Simulation summary

Task: estimate the LDA+U result for MnC18N5H16O4 (P-1, No. 2).
Answer: maximum site-projected spin moment 3.714 μB

Task: estimate the HSE06 hybrid DFT result for Ni5GaP (P4/mmm) (-1.6% biaxial strain in the (100) plane).
Answer: average volume per atom 11 Å³ per atom

Task: estimate the r2SCAN meta-GGA result for InMn4Zr (F-43m, No. 216) (parallel magnetic moments).
Answer: total magnetic moment per atom 2.2 μ_B/atom

Task: estimate the r2SCAN meta-GGA result for Ag3PSe4 (P-43m).
Answer: average DOS within approximately ±0.2 eV of the Fermi level 0.121 states/eV per atom

Task: estimate the DFT (PBEsol) result for Bi2Sr3O8 (R-3m, No. 166) (remark: doubtful).
Answer: average ε∞ 4.673 and zero-frequency electronic refractive index (directional average) 2.162

Q: What does SevenNet-l3i5 (machine-learned potential) give for TiSiO4 (F-43m)?
A: The formation energy from the elements is -2.9 eV/atom.

Q: What does DFT (PBEsol) give for Al3Cu2Rh (P-3m1, No. 164)?
A: The C33 is 311.8 GPa, the C44 is 53.33 GPa, the Poisson's ratio (Voigt–Reuss–Hill average) is 0.321, the polycrystalline P-wave velocity is 6.089 km s⁻¹, the transverse acoustic velocity vT in polycrystalline form is 3.127 km s⁻¹ and the elastic Debye temperature θD is 443.8 K.

Task: estimate the DFT (PBEsol) result for ordered Si0.5Sn0.5 (I-4, No. 82).
Answer: average volume per atom 27 Å³ per atom

Task: estimate the MACE-MPA-0 (machine-learned potential) result for Al4Cu2Ni (Cmmm, No. 65) (using the IrCu2Al4 cell parameters).
Answer: Hill shear modulus 52.47 GPa, Hill-averaged Young's modulus 133.3 GPa, Poisson's ratio (Voigt–Reuss–Hill average) 0.271, polycrystalline P-wave velocity 5.914 km s⁻¹, transverse acoustic velocity vT in polycrystalline form 3.316 km s⁻¹ and elastic Debye temperature θD 449.6 K

Task: estimate the SevenNet-l3i5+D3(BJ) (machine-learned potential) result for ZrPbSc2O6 (R3, No. 146).
Answer: C44 50.93 GPa, Poisson's ratio (Voigt–Reuss–Hill average) 0.322, polycrystalline P-wave velocity 5.888 km s⁻¹, transverse acoustic velocity vT in polycrystalline form 3.019 km s⁻¹ and elastic Debye temperature θD 426.1 K

Q: What does WC give for Co3Pb (Cmcm)?
A: The total magnetic moment per atom is 0.8 μ_B/atom.

Task: estimate the r2SCAN meta-GGA result for YGa3Al2N6 (C222).
Answer: bulk modulus 179 GPa

Q: What does TM give for C26H12S8 (P-1) (remark: doubtful: it includes the strain energy of another functional's geometry)?
A: The formation energy from the elements is 0.1 eV/atom.

Q: What does r2SCAN+D4 give for C2Cl4N3P (Cmcm, No. 63) ((010) plane strained biaxially by +1.5%)?
A: The average volume per atom is 20 Å³ per atom.

Task: estimate the r2SCAN meta-GGA result for Fe6MoTi5 (Immm, No. 71) (uniaxial strain ∥ [100]: +3.6%, transverse dimensions constant) (remark: doubtful).
Answer: total magnetic moment per atom 0.2 μ_B/atom

Task: estimate the PET-OMat-S (machine-learned potential) result for GaMo4Te4Se4 (F-43m, No. 216) ((001) plane strained biaxially by -0.75%).
Answer: energy relative to the unstrained structure 1.006 meV/atom and mean biaxial stress (tension positive) -0.921 GPa

Task: estimate the DFT-LDA result for Rh6NiPt (Cmmm) (remark: doubtful: it includes the strain energy of another functional's geometry).
Answer: formation energy from the elements 0.0 eV/atom

Task: estimate the TPSS result for SnSbSe2 (P21/m, No. 11) (remark: doubtful: it includes the strain energy of another functional's geometry).
Answer: formation energy from the elements -0.3 eV/atom

Q: What does MEAM (force field) give for WNi7 (Fm-3m) (+0.8% uniaxial strain along [111])?
A: The average volume per atom is 11 Å³ per atom.

Q: What does DFT (PBEsol) give for WNi4 (I4/m) (+3% biaxial strain in the (110) plane, other dimensions held)?
A: The average DOS within approximately ±0.2 eV of the Fermi level is 1.017 states/eV per atom, the energy relative to the unstrained structure is 34.25 meV/atom and the mean biaxial stress (tension positive) is 15.22 GPa.

Q: What does MACE-MPA-0 (machine-learned potential) give for Co7Cr (P4/mmm, No. 123)?
A: The average volume per atom is 11 Å³ per atom.

Q: What does r2SCAN meta-GGA give for Cu2CdSe4 (I41/a)?
A: The average volume per atom is 21 Å³ per atom.

Task: estimate the DFT (PBEsol) result for Hg2Cd5STe6 (Cm, No. 8) ((001) plane strained biaxially by +2.4%).
Answer: average volume per atom 33 Å³ per atom

Q: What does PET-OMat-S (machine-learned potential) give for Rh3Pu (Pm-3m, No. 221) ((110) plane strained biaxially by +3%)?
A: The average volume per atom is 17 Å³ per atom.
As measured, unstrained Rh3Pu (Pm-3m) has a volume of 16.51 Å³/atom (diffraction).